1. cubic PrN [Fm-3m, #225]: DFT-PBE bulk modulus B 118 GPa
2. rock salt CsF: DFT-PBEsol ε(0) 9.4 [experiment: static permittivity = 8.08 (NaCl structure, 300 K)]
3. orthorhombic TiWO4 [Cmmm, #65]: revPBE volume per atom 11.2 Å3/atom
4. GeSi2O6 [C222], at 3 GPa: r2SCANh calculated E_gap 6.05 eV
5. ThP2 [P4/nmm], on the lattice of ThAs2: DFT (r2SCAN) mean nearest-neighbour (NN) spacing 2.959 Å, mean first-shell distance at the P site 3.027 Å
6. rhombohedral AgCoW4 [R-3m, #166]: DFT (LDA) total magnetic moment per atom 0.00 μ_B/atom
7. orthorhombic WSnO5 [Pmn2_1, #31], at 9 GPa: PBE0@PBE calculated E_gap 3.15 eV
8. cubic NiRuSi [F-43m, #216]: DFT (LDA) density ρ 7.868 g/cc, mean nearest-neighbour (NN) spacing 2.344 Å, unit-cell parameter a 5.413 Å, average Ru-site bond length (4 nearest neighbors) 2.344 Å
9. TiVO4 [I41md], +0.75% biaxial strain in the (001) plane: MACE-MPA-0 (machine-learned potential) volume per atom 10.6 Å3/atom
10. orthorhombic Ta2LiNaS6 [Cmmm, #65]: DFT (r2SCAN) ΔEf -1.06 eV/atom
11. SnGeSe2 [Pmc21], +1.5% biaxial strain in the (001) plane, other dimensions held: DFT (LDA) electron effective mass 0.25 mₑ
12. rhombohedral HfCe [R-3m, #166]: TPSS volume per atom 24.2 Å3/atom
13. gamma-TiH [P4_2/mmc, #131], +1.5% biaxial strain in the (001) plane: DFT-PBEsol volume per atom 9.8 Å3/atom
14. rhombohedral Sn2ZnMgO6 [R3, #146]: rigid-ion Morse (force field) volume per atom 11.3 Å3/atom
15. CaCu5-type Cu5La [P6/mmm, #191]: LAK electronic DOS in a window of about ±0.2 eV centered on the Fermi energy 0.644 states/eV per atom
16. orthorhombic Cr2OSI2 [Pmm2, #25], at 1 GPa: DFT (r2SCAN) total magnetic moment per atom 1.00 μ_B/atom
17. hexagonal MoWTe4 [P-6m2, #187]: MACE-MPA-0+D3(BJ) (machine-learned potential) ΔEf -0.18 eV/atom
18. zinc-blende CdTe [F-43m], +2.4% biaxial strain in the (001) plane, other dimensions held: B3LYP calculated smallest direct gap 1.310 eV [experiment: unstrained CdTe (F-43m): band gap = 1.45 eV (bulk)]
19. tetragonal HfSrO3 [P4/mbm, #127]: PET-OMAD-S (machine-learned potential) volume per atom 13.5 Å3/atom
20. A15 Mo3Ge, on the lattice of Mo3Si: DFT (r2SCAN) electronic DOS in a window of about ±0.2 eV centered on the Fermi energy 0.482 states/eV per atom
21. InI, isolated sheet, -0.5% uniaxial strain in its plane, at right angles to a shortest lattice vector: hybrid DFT (HSE06) electron affinity (EA) 2.50 eV
22. monoclinic FeNaO2 [C2/m, #12], +1.5% biaxial strain in the (001) plane, other dimensions held: LAK calculated E_gap 1.38 eV
23. orthorhombic CuPtAsS2 [Cmc2_1, #36], +1.2% uniaxial strain along [010]: optB88-vdW (remark: doubtful) electronic DOS in a window of about ±0.2 eV centered on the Fermi energy 0.095 states/eV per atom
24. Mo2S2SeTe, isolated sheet: DFT-PBE (remark: doubtful) electron affinity (EA) 3.49 eV
25. orthorhombic In2ClI [Amm2, #38], +1.5% uniaxial strain along [010], other dimensions held: rev-vdW-DF2 electron effective mass 0.27 mₑ
26. tetragonal NbTiO4 [I-4m2, #119], +1.5% uniaxial strain along [100]: DFT (LDA) total magnetic moment per atom 0.07 μ_B/atom
27. ZnSc2O4 spinel: MACE-MPA-0 (machine-learned potential) bulk modulus B 158 GPa
28. cubic FeLaO3 [Pm-3m, #221], at 3 GPa: WC total magnetic moment per atom 0.59 μ_B/atom [experiment: FeLaO3 (orthorhombic perovskite, Pnma) at ambient pressure: saturation moment per atom = 0.0088 μB (single crystal, in a saturating field, weak ferromagnetic moment of canted antiferromagnet)]
29. rock salt TiN [Fm-3m, #225], +0.75% biaxial strain in the (001) plane: PET-OMAD-S (machine-learned potential) (remark: without LO-TO splitting) highest phonon wavenumber at q = 0 (without LO–TO splitting) 542 cm-1
30. rhombohedral In5Cl9 [R-3c, #167]: LAK (remark: doubtful) direction-averaged hole mass mh (harmonic mean) 2.885 mₑ
31. orthorhombic Ti2SiGe [Pmmm, #47], -3% uniaxial strain along [001]: DFT-PBEsol electronic DOS in a window of about ±0.2 eV centered on the Fermi energy 0.573 states/eV per atom, ΔE vs. the undeformed cell 2.619 meV per atom, uniaxial stress (tension positive) -1.736 GPa
32. rock salt PbTe [Fm-3m, #225]: DFT (LDA) volume per atom 32.5 Å3/atom [experiment: volume = 33.36 Å³/atom (120 K, diffraction)]